DFT results

crystal  space group  functional  result  expt.
Pb2Bi2Cu2O4TeSe  Pmma  HSE06  theoretical minimum direct band gap 0.88 eV  -
In2Al2SbAs3  C2, #5  HSE06  theoretical minimum direct band gap 1.27 eV; bandgap calculated with spin–orbit coupling (SOC) 1.15 eV  -
La5Si3O13  P63/m  HSE06  theoretical minimum direct band gap 0.84 eV  -
Cu2GaBTe4  I-4, #82  HSE06  theoretical minimum direct band gap 1.92 eV  -
Li2CuPO4  Cmcm  HSE06  theoretical minimum direct band gap 4.27 eV; crystallographic density Dx 3.40 g cm⁻³; formation energy with respect to competing phases 35 meV/atom  -
BiScO2(OH)2  Cm, #8  HSE06  theoretical minimum direct band gap 3.32 eV  -
rhombohedral Ba2BiTaO6  -  HSEsol  theoretical minimum direct band gap 3.50 eV; bandgap calculated with spin–orbit coupling (SOC) 2.90 eV; crystallographic density Dx 8.25 g cm⁻³; formation energy with respect to competing phases 14 meV/atom  Ba2BiTaO6 (R-3): band gap = 3.2 eV (film, 40 nm, optical absorption)
CdSe3I2  P-1  HSE06  theoretical minimum direct band gap 2.72 eV  -